{"compound": "AlB2-type B2Cr", "method": "SCAN", "modulus of elasticity in shear (isotropic) [GPa]": 199, "polycrystalline elastic modulus E [GPa]": 464, "isotropic transverse contraction ratio": 0.168, "stiffness matrix element C11 [GPa]": 629, "stiffness matrix element C12 [GPa]": 89.9, "stiffness matrix element C13 [GPa]": 72.7, "measured": "shear modulus 175 GPa (single crystal, 300 K, rectangular parallelepiped resonance), Young's modulus 540 GPa, Poisson's ratio 0.207 (300 K, Hill average of measured elastic constants), C11 583.7 GPa (single crystal, 300 K, rectangular parallelepiped resonance), C12 117.3 GPa (single crystal, 300 K, rectangular parallelepiped resonance), C13 119.7 GPa (single crystal, 300 K, rectangular parallelepiped resonance)"}
{"compound": "α-BeH2", "space_group": "Ibam", "method": "rVV10", "modulus of elasticity in shear (isotropic) [GPa]": 25.0, "polycrystalline elastic modulus E [GPa]": 56.9, "isotropic transverse contraction ratio": 0.139, "stiffness matrix element C11 [GPa]": 48.4, "stiffness matrix element C12 [GPa]": 2.2, "stiffness matrix element C13 [GPa]": 3.2}
{"compound": "alpha-Sn", "method": "RPBE", "modulus of elasticity in shear (isotropic) [GPa]": 20.1, "polycrystalline elastic modulus E [GPa]": 49.8, "isotropic transverse contraction ratio": 0.241, "stiffness matrix element C11 [GPa]": 51.1, "stiffness matrix element C12 [GPa]": 22.5, "stiffness matrix element C13 [GPa]": 22.5, "measured": "C11 69 GPa (inelastic neutron scattering), C12 29 GPa (diamond); Sn (I41/amd): Young's modulus 53.94 GPa (polycrystal, 298 K), Poisson's ratio 0.33 (293 K, annealed); Sn (tetragonal, I41/amd): shear modulus 20.4 GPa (polycrystal)"}
{"compound": "rhombohedral Bi2Te3", "space_group": "R-3m", "method": "DFT-PBEsol", "modulus of elasticity in shear (isotropic) [GPa]": 21.5, "polycrystalline elastic modulus E [GPa]": 53.3, "isotropic transverse contraction ratio": 0.237, "stiffness matrix element C11 [GPa]": 72.3, "stiffness matrix element C12 [GPa]": 18.4, "stiffness matrix element C13 [GPa]": 23.1, "measured": "shear modulus 18 GPa (polycrystal, 300 K, resonant ultrasound), Young's modulus 47 GPa (polycrystal, 300 K, resonant ultrasound), C11 68.47 GPa (single crystal, 300 K), C12 21.8 GPa (280 K, ultrasound), C13 27 GPa (280 K, ultrasound)"}
{"compound": "hexagonal La2O3", "method": "DFT-r2SCAN", "modulus of elasticity in shear (isotropic) [GPa]": 42.5, "polycrystalline elastic modulus E [GPa]": 114, "isotropic transverse contraction ratio": 0.344, "stiffness matrix element C12 [GPa]": 126, "stiffness matrix element C44 [GPa]": 63.6, "stiffness matrix element C66 [GPa]": 42.8}
{"compound": "Ni3P", "space_group": "I-4", "method": "r2SCANh", "modulus of elasticity in shear (isotropic) [GPa]": 60.9, "polycrystalline elastic modulus E [GPa]": 168, "isotropic transverse contraction ratio": 0.378, "stiffness matrix element C11 [GPa]": 282, "stiffness matrix element C12 [GPa]": 213, "stiffness matrix element C13 [GPa]": 192}
{"compound": "rock-salt KBr", "space_group": "Fm-3m", "method": "optB86b-vdW", "modulus of elasticity in shear (isotropic) [GPa]": 8.69, "polycrystalline elastic modulus E [GPa]": 22.2, "isotropic transverse contraction ratio": 0.275, "stiffness matrix element C11 [GPa]": 41.8, "stiffness matrix element C12 [GPa]": 3.7, "stiffness matrix element C13 [GPa]": 3.7, "measured": "shear modulus 7.85 GPa, Young's modulus 26.9 GPa (cubic, single crystal), Poisson's ratio 0.275 (rock salt, 300 K, Hill average of single-crystal constants, ultrasonic pulse), C11 34.19 GPa (B1, single crystal, 298 K, adiabatic), C12 5.8 GPa (adiabatic)"}
{"compound": "chalcopyrite CdGeAs2", "space_group": "I-42d", "method": "DFT-r2SCAN", "modulus of elasticity in shear (isotropic) [GPa]": 31.1, "polycrystalline elastic modulus E [GPa]": 79.8, "isotropic transverse contraction ratio": 0.283, "stiffness matrix element C11 [GPa]": 92.4, "stiffness matrix element C12 [GPa]": 46.2, "stiffness matrix element C13 [GPa]": 48.6, "measured": "shear modulus 28 GPa, Young's modulus 76.2 GPa, Poisson's ratio 0.315, C11 98 GPa (single crystal), C12 60.5 GPa (single crystal), C13 59.7 GPa (tetragonal, single crystal, 298 K)"}
{"compound": "O2Ru", "space_group": "Pa-3", "method": "vdW-DF3-opt2", "modulus of elasticity in shear (isotropic) [GPa]": 155, "polycrystalline elastic modulus E [GPa]": 397, "isotropic transverse contraction ratio": 0.278, "stiffness matrix element C11 [GPa]": 484, "stiffness matrix element C12 [GPa]": 206, "stiffness matrix element C13 [GPa]": 206}
{"compound": "perovskite KO3Ta", "method": "B3LYP", "modulus of elasticity in shear (isotropic) [GPa]": 131, "polycrystalline elastic modulus E [GPa]": 322, "isotropic transverse contraction ratio": 0.232, "stiffness matrix element C11 [GPa]": 436, "stiffness matrix element C12 [GPa]": 83.1, "stiffness matrix element C13 [GPa]": 83.1, "measured": "shear modulus 124 GPa, Young's modulus 316 GPa, Poisson's ratio 0.27, C11 434.4 GPa (cubic perovskite, single crystal, Brillouin scattering), C12 103 GPa (cubic, single crystal, 298 K)"}
{"compound": "dhcp La", "space_group": "P63/mmc", "method": "BEEF-vdW", "modulus of elasticity in shear (isotropic) [GPa]": 15.6, "polycrystalline elastic modulus E [GPa]": 38.8, "isotropic transverse contraction ratio": 0.247, "stiffness matrix element C11 [GPa]": 47.8, "stiffness matrix element C12 [GPa]": 18.5, "stiffness matrix element C13 [GPa]": 11.0, "measured": "shear modulus 14.7 GPa (low reliability), Young's modulus 37.46 GPa (polycrystal, 298 K), Poisson's ratio 0.288 (derived from other measured elastic data)"}
{"compound": "orthorhombic perovskite GaLaO3", "method": "DFT-PBEsol", "modulus of elasticity in shear (isotropic) [GPa]": 82.0, "polycrystalline elastic modulus E [GPa]": 212, "isotropic transverse contraction ratio": 0.294, "stiffness matrix element C11 [GPa]": 256, "stiffness matrix element C12 [GPa]": 106, "stiffness matrix element C13 [GPa]": 116}
{"compound": "CaO5SiTi", "space_group": "C2/c", "method": "DFT-HSE06", "modulus of elasticity in shear (isotropic) [GPa]": 79.0, "polycrystalline elastic modulus E [GPa]": 198, "isotropic transverse contraction ratio": 0.256, "stiffness matrix element C11 [GPa]": 197, "stiffness matrix element C12 [GPa]": 80.9, "stiffness matrix element C13 [GPa]": 65.6}
{"compound": "cubic AlP", "method": "r2SCAN0", "modulus of elasticity in shear (isotropic) [GPa]": 53.8, "polycrystalline elastic modulus E [GPa]": 136, "isotropic transverse contraction ratio": 0.261, "stiffness matrix element C11 [GPa]": 144, "stiffness matrix element C12 [GPa]": 70.3, "stiffness matrix element C13 [GPa]": 70.3}
{"compound": "Fe2As", "space_group": "P4/nmm", "method": "PBE+D3", "modulus of elasticity in shear (isotropic) [GPa]": 38.2, "polycrystalline elastic modulus E [GPa]": 106, "isotropic transverse contraction ratio": 0.392, "stiffness matrix element C11 [GPa]": 210, "stiffness matrix element C12 [GPa]": 110, "stiffness matrix element C13 [GPa]": 145}
{"compound": "O2Th", "space_group": "Fm-3m", "method": "LAK", "modulus of elasticity in shear (isotropic) [GPa]": 87.4, "polycrystalline elastic modulus E [GPa]": 227, "isotropic transverse contraction ratio": 0.300, "stiffness matrix element C11 [GPa]": 358, "stiffness matrix element C12 [GPa]": 104, "stiffness matrix element C13 [GPa]": 104, "measured": "shear modulus 97.2 GPa (298 K, isotropic average from single-crystal elastic constants), Young's modulus 240 GPa (cubic), Poisson's ratio 0.28 (cubic), C11 367 GPa (fluorite, single crystal), C12 111.6 GPa (fluorite, single crystal, 300 K, time-domain Brillouin scattering)"}
{"compound": "LaB6", "space_group": "Pm-3m", "method": "MS2", "modulus of elasticity in shear (isotropic) [GPa]": 135, "polycrystalline elastic modulus E [GPa]": 325, "isotropic transverse contraction ratio": 0.206, "stiffness matrix element C11 [GPa]": 503, "stiffness matrix element C12 [GPa]": 24.1, "stiffness matrix element C13 [GPa]": 24.1, "measured": "Young's modulus 479 GPa (298 K), Poisson's ratio 0.2, C11 453 GPa, C12 18.2 GPa (single crystal, 300 K, sound velocity)"}
{"compound": "orthorhombic perovskite NdO3Sc", "method": "PBE0", "modulus of elasticity in shear (isotropic) [GPa]": 89.9, "polycrystalline elastic modulus E [GPa]": 230, "isotropic transverse contraction ratio": 0.280, "stiffness matrix element C11 [GPa]": 294, "stiffness matrix element C12 [GPa]": 117, "stiffness matrix element C13 [GPa]": 128}
{"compound": "cubic AlSb", "method": "RPBE", "modulus of elasticity in shear (isotropic) [GPa]": 28.9, "polycrystalline elastic modulus E [GPa]": 71.7, "isotropic transverse contraction ratio": 0.241, "stiffness matrix element C11 [GPa]": 73.7, "stiffness matrix element C12 [GPa]": 32.3, "stiffness matrix element C13 [GPa]": 32.3, "measured": "shear modulus 31.9 GPa, Young's modulus 83 GPa (polycrystal, 298 K), Poisson's ratio 0.268 (isotropic average of measured elastic constants), C11 88.34 GPa (zinc blende, 296 K, ultrasound), C12 44.27 GPa (single crystal, 300 K)"}
{"compound": "zircon DyO4V", "method": "DFT-PBEsol", "modulus of elasticity in shear (isotropic) [GPa]": 52.1, "polycrystalline elastic modulus E [GPa]": 139, "isotropic transverse contraction ratio": 0.337, "stiffness matrix element C11 [GPa]": 258, "stiffness matrix element C12 [GPa]": 51.4, "stiffness matrix element C13 [GPa]": 89.2, "measured": "C11 242 GPa, C12 50 GPa"}
{"compound": "Ag", "space_group": "Fm-3m", "method": "DFT-r2SCAN", "modulus of elasticity in shear (isotropic) [GPa]": 29.3, "polycrystalline elastic modulus E [GPa]": 80.3, "isotropic transverse contraction ratio": 0.370, "stiffness matrix element C11 [GPa]": 124, "stiffness matrix element C12 [GPa]": 92.7, "stiffness matrix element C13 [GPa]": 92.7, "measured": "shear modulus 27 GPa (approximate), Young's modulus 82.7 GPa (isotropic), Poisson's ratio 0.37 (polycrystal, 295 K), C11 124 GPa (single crystal, 300 K), C12 89.7 GPa (single crystal, 293 K, isothermal)"}
{"compound": "chalcopyrite As2GeZn", "method": "MS2", "modulus of elasticity in shear (isotropic) [GPa]": 44.2, "polycrystalline elastic modulus E [GPa]": 110, "isotropic transverse contraction ratio": 0.242, "stiffness matrix element C11 [GPa]": 112, "stiffness matrix element C12 [GPa]": 50.2, "stiffness matrix element C13 [GPa]": 51.5}
{"compound": "perovskite KNiF3", "space_group": "Pm-3m", "method": "r2SCAN0", "modulus of elasticity in shear (isotropic) [GPa]": 49.4, "polycrystalline elastic modulus E [GPa]": 126, "isotropic transverse contraction ratio": 0.274, "stiffness matrix element C11 [GPa]": 178, "stiffness matrix element C12 [GPa]": 49.8, "stiffness matrix element C13 [GPa]": 49.8, "measured": "shear modulus 45.6 GPa (cubic perovskite, 298 K, Hill average of measured single-crystal elastic constants, ultrasonic pulse), Poisson's ratio 0.273 (perovskite, 298 K, Hill average of measured single-crystal constants, ultrasonic pulse)"}
{"compound": "CaMgO6Si2 diopside", "method": "revPBE", "modulus of elasticity in shear (isotropic) [GPa]": 58.5, "polycrystalline elastic modulus E [GPa]": 144, "isotropic transverse contraction ratio": 0.228, "stiffness matrix element C11 [GPa]": 164, "stiffness matrix element C12 [GPa]": 52.5, "stiffness matrix element C13 [GPa]": 44.1, "measured": "shear modulus 67 GPa (pyroxene, 300 K), Young's modulus 165 GPa (diopside, polycrystal, quasi-isotropic average), Poisson's ratio 0.26 (diopside, isotropic mean value for mineral)"}
{"compound": "fluorite-type Cl2Sr", "space_group": "Fm-3m", "method": "HSE06+D3", "modulus of elasticity in shear (isotropic) [GPa]": 15.8, "polycrystalline elastic modulus E [GPa]": 41.8, "isotropic transverse contraction ratio": 0.324, "stiffness matrix element C11 [GPa]": 76.8, "stiffness matrix element C12 [GPa]": 21.0, "stiffness matrix element C13 [GPa]": 21.0, "measured": "shear modulus 16.1 GPa (fluorite), Poisson's ratio 0.292, C11 70.2 GPa (195 K, ultrasonic pulse echo), C12 17.3 GPa (195 K, ultrasonic pulse echo)"}
{"compound": "B2Bi2O7Zn", "space_group": "Pba2", "method": "r2SCAN+D4", "modulus of elasticity in shear (isotropic) [GPa]": 50.0, "polycrystalline elastic modulus E [GPa]": 130, "isotropic transverse contraction ratio": 0.298, "stiffness matrix element C11 [GPa]": 178, "stiffness matrix element C12 [GPa]": 69.9, "stiffness matrix element C13 [GPa]": 75.8}
{"compound": "rock-salt ClK", "space_group": "Fm-3m", "method": "r2SCAN+D3", "modulus of elasticity in shear (isotropic) [GPa]": 10.9, "polycrystalline elastic modulus E [GPa]": 27.9, "isotropic transverse contraction ratio": 0.276, "stiffness matrix element C11 [GPa]": 51.5, "stiffness matrix element C12 [GPa]": 5.4, "stiffness matrix element C13 [GPa]": 5.4, "measured": "shear modulus 9.44 GPa, Young's modulus 24.1 GPa, Poisson's ratio 0.274 (300 K, isotropic average from elastic constants), C11 40.7 GPa (cubic, 298 K), C12 6.9 GPa (295 K)"}
{"compound": "AlB2-type B2Hf", "method": "DFT-PBE", "modulus of elasticity in shear (isotropic) [GPa]": 241, "polycrystalline elastic modulus E [GPa]": 546, "isotropic transverse contraction ratio": 0.135, "stiffness matrix element C11 [GPa]": 594, "stiffness matrix element C12 [GPa]": 66.6, "stiffness matrix element C13 [GPa]": 122, "measured": "shear modulus 236 GPa (hexagonal, average shear modulus), Young's modulus 500 GPa (AlB2 type), Poisson's ratio 0.12 (AlB2 type)"}
{"compound": "211 MAX phase AlCCr2", "method": "optB88-vdW", "modulus of elasticity in shear (isotropic) [GPa]": 129, "polycrystalline elastic modulus E [GPa]": 309, "isotropic transverse contraction ratio": 0.204, "stiffness matrix element C11 [GPa]": 342, "stiffness matrix element C12 [GPa]": 71.6, "stiffness matrix element C13 [GPa]": 99.2, "measured": "shear modulus 116 GPa (211 MAX phase), Young's modulus 282 GPa (polycrystal, parallel to compaction direction, sample density 4.94 g/cm3), Poisson's ratio 0.2"}
{"compound": "cubic AsB", "method": "r2SCAN+D4", "modulus of elasticity in shear (isotropic) [GPa]": 139, "polycrystalline elastic modulus E [GPa]": 316, "isotropic transverse contraction ratio": 0.134, "stiffness matrix element C11 [GPa]": 294, "stiffness matrix element C12 [GPa]": 68.9, "stiffness matrix element C13 [GPa]": 68.9, "measured": "shear modulus 128 GPa (cubic), Young's modulus 388 GPa (cubic, single crystal), Poisson's ratio 0.22 (cubic), C11 285 GPa (zinc blende, single crystal, surface acoustic waves and picosecond ultrasonics), C12 79.5 GPa (zinc blende, single crystal, from C11 and literature bulk modulus)"}
{"compound": "rock-salt YbS", "space_group": "Fm-3m", "method": "vdW-DF3-opt2", "modulus of elasticity in shear (isotropic) [GPa]": 55.0, "polycrystalline elastic modulus E [GPa]": 131, "isotropic transverse contraction ratio": 0.187, "stiffness matrix element C11 [GPa]": 189, "stiffness matrix element C12 [GPa]": 9.9, "stiffness matrix element C13 [GPa]": 9.9}
{"compound": "Ca3Ga3TaSi2O14", "space_group": "P321", "method": "rev-vdW-DF2", "modulus of elasticity in shear (isotropic) [GPa]": 37.1, "polycrystalline elastic modulus E [GPa]": 99.7, "isotropic transverse contraction ratio": 0.344, "stiffness matrix element C11 [GPa]": 151, "stiffness matrix element C12 [GPa]": 74.1, "stiffness matrix element C13 [GPa]": 76.5, "measured": "C11 156.3 GPa (impedance and pulse-echo), C12 74.6 GPa (296 K, at constant electric field), C13 77.6 GPa (296 K, at constant electric field)"}